When 2H-BaCoO3 (P6_3/mmc) (+2% equibiaxial strain in (0001)) is calculated with PET-OMat-S (machine-learned potential), the cell volume per atom is 14.1 Å³/atom. Experiment gives unstrained BaCoO3 (P-6m2) a volume of 13.11 Å³/atom (diffraction).

When CuZr (Cmcm) is calculated with MS2, the theoretical band-gap energy is 0.00 eV.

We ran DFT (PBEsol) on rhombohedral ZrSiGe2 (R3m) (remark: doubtful) and found that its DOS within ~0.2 eV of EF is 0.306 states/eV per atom.

When orthorhombic Ir4CoCu4Al7 (Cmm2) (-2.25% equibiaxial strain in (100)) is calculated with r2SCAN meta-GGA (remark: doubtful), the strain energy Es is 16.86 meV per atom and the average in-plane stress (σxx + σyy)/2 (tensile > 0) is -9.236 GPa.

We ran DFT (PBEsol) on orthorhombic MnGa6 (Cmcm) and found that its E_f is -0.08 eV/atom.

We ran DFT (PBE) on orthorhombic Pb2HfNbO6 (Pmm2) and found that its cell volume per atom is 14.1 Å³/atom.

We ran DFT-LDA on TiNbGe2 (Amm2) (+1.5% biaxial strain in the (100) plane) (remark: doubtful: it includes the strain energy of another functional's geometry) and found that its strain energy Es is 8.954 meV per atom.

We ran DFT (PBE) on trigonal Ag2CuClBr2 (P3m1) (remark: doubtful: the gap is so narrow that the bands may be inverted) and found that its electron band mass is 0.21 mₑ.

We ran MS2 on SiGe (Imm2) (remark: doubtful: it includes the strain energy of another functional's geometry) and found that its E_f is 0.03 eV/atom.

When tetragonal BiAlO3 (I4/mcm) is calculated with HSE06 hybrid DFT, the theoretical band-gap energy is 2.63 eV.

When monoclinic Mg6ZnO7 (C2/m) (+0.5% equibiaxial strain in (100)) is calculated with SevenNet-l3i5 (machine-learned potential), the strain energy Es is 0.478 meV per atom and the average in-plane stress (σxx + σyy)/2 (tensile > 0) is 1.574 GPa.

When tetragonal RuPtIr4Si6 (I-42m) (using the RuPtNi4Si6 cell parameters) is calculated with DFT-LDA, the DOS within ~0.4 eV of EF is 0.472 states/eV per atom.